{"compound": "Co₂ZrSi₂ (cobalt zirconium silicide)", "space_group": "I4/mmm", "system": "(100) facet, d_slab = 7.4 Å", "method": "WC", "density of states within about 0.2 eV of the Fermi level [states/eV per atom]": 1.006}
{"compound": "BiTaS₄ (bismuth tantalum sulfide)", "space_group": "Cm", "system": "neutral point defect Vac(Ta), simulation box of 36 atoms", "method": "DFT (LDA)", "density of states within about 0.4 eV of the Fermi level [states/eV per atom]": 0.261}
{"compound": "NaSbTe₂", "space_group": "P3m1", "method": "HSE06@PBE", "computed band gap [eV]": 0.68, "experiment": "NaSbTe2 (alloy, Fm-3m): band gap 0.47 eV"}
{"compound": "half-Heusler TaFeSb", "method": "DFT-r2SCAN", "lattice constant a [Å]": 5.916, "density [g/cm³]": 11.50, "mean distance to the nearest neighbour [Å]": 2.562, "shortest distance between two atoms [Å]": 2.562, "experiment": "a = 5.938 Å (cubic half-Heusler, ceramic, powder XRD)"}
{"compound": "Pd₂GeSi", "space_group": "Pmc2₁", "method": "DFT-PBE", "lattice constant a [Å]": 3.496, "lattice constant b [Å]": 6.281, "lattice constant c [Å]": 5.765, "density [g/cm³]": 8.226, "mean distance to the nearest neighbour [Å]": 2.484, "shortest distance between two atoms [Å]": 2.447}
{"compound": "tetragonal SrTiO₃", "space_group": "I4/mcm", "system": "(100) facet, d_slab = 5.6 Å", "method": "DFT-PBE", "ionization energy [eV]": 5.43, "experiment": "SrTiO3 (cubic perovskite, Pm-3m): ionisation energy 7.5 eV ((001) face, photoelectron spectroscopy)"}
{"compound": "Ta2WCN2", "space_group": "Amm2", "system": "(010) surface, 4.4 Å film", "method": "DFT-PBEsol", "surface energy [J/m2]": 3.72}
{"compound": "Fe₃CoB₂ (iron cobalt boride)", "space_group": "Fmm2", "method": "DFT-r2SCAN", "density of states within about 0.2 eV of the Fermi level [states/eV per atom]": 0.532, "spin polarisation near the Fermi level [%]": -57.96, "largest spin moment on one atom [μB]": 2.497}
{"compound": "intermetallic MnCo₂Pd", "space_group": "P4mm", "method": "PET-OMat-S (machine-learned potential)", "energy of formation [eV/atom]": 0.00}
{"compound": "K₂PdCl₄ (potassium palladium chloride)", "space_group": "P4/mmm", "system": "neutral point defect Vac(Cl), 28-atom supercell at +0.75% (001) epitaxial strain", "method": "vdW-DF-cx", "net spin moment of the cell [μB]": 1, "largest spin moment on one atom [μB]": 0.655}
{"compound": "CuAu-ordered Ga₂AsP", "method": "MACE-MPA-0 (machine-learned potential)", "bulk modulus [GPa]": 76}
{"compound": "Mg₃H₂Cl₄", "space_group": "I4/mmm", "system": "(100) facet, d_slab = 10.9 Å", "method": "HSE06@PBE", "ionization energy [eV]": 8.31}
{"compound": "Pt₂SSe₃", "space_group": "Pm", "method": "rev-vdW-DF2", "energy of formation [eV/atom]": -0.40}
{"compound": "ilmenite-type LiTaO₃", "system": "(112̄0) facet, d_slab = 7.9 Å", "method": "DFT-PBE", "ionization energy [eV]": 6.96}
{"compound": "CoNiGeSi", "space_group": "P21", "method": "DFT-PBEsol", "density of states within about 0.2 eV of the Fermi level [states/eV per atom]": 0.447}
{"compound": "CuPt-ordered InGaSb2", "space_group": "R3m", "system": "(11-20) surface, 6.7 Å film", "method": "DFT (LDA)", "remark": "doubtful: it includes the strain energy of another functional's geometry", "surface energy [J/m2]": 0.57}
{"compound": "spinel ZnRh₂O₄", "method": "DFT-PBE", "volume [Å³/atom]": 11.4, "experiment": "volume 11.12 Å³/atom (diffraction)"}
{"compound": "TaWS₂Se₂", "space_group": "P3m1", "system": "neutral point defect Se(W), 24-atom cell, chemical potentials of the pure elements", "method": "PBE+D3(BJ)", "defect formation energy [eV]": 4.82}
{"compound": "SnSiC₂", "space_group": "P3m1", "system": "neutral point defect Sn(Si) (site 3 of 3), 36-atom cell, chemical potentials of the pure elements", "method": "PET-OMat-S+D3(BJ) (machine-learned potential)", "defect formation energy [eV]": 1.27}
{"compound": "IrNi₂CuPtAl₅", "space_group": "Cm", "method": "DFT-r2SCAN", "volume [Å³/atom]": 14.1}
{"compound": "LaPd₂Sb₂ (lanthanum palladium antimonide)", "space_group": "P4/nmm", "method": "AM05", "density of states within about 0.4 eV of the Fermi level [states/eV per atom]": 0.406}
{"compound": "Sn₂S₃Se", "space_group": "Imm2", "system": "(110) facet, d_slab = 15.7 Å", "method": "PW91", "electron affinity [eV]": 5.21}
{"compound": "ZrPtS2Se2", "space_group": "Pm", "system": "sheet, 4 layers", "method": "PBE0@PBE", "remark": "doubtful", "electron affinity [eV]": 4.45}
{"compound": "CdZnP₂S₆", "space_group": "C2", "system": "2D form, thickness 1 layer", "method": "DFT (LDA)", "electron affinity [eV]": 4.26}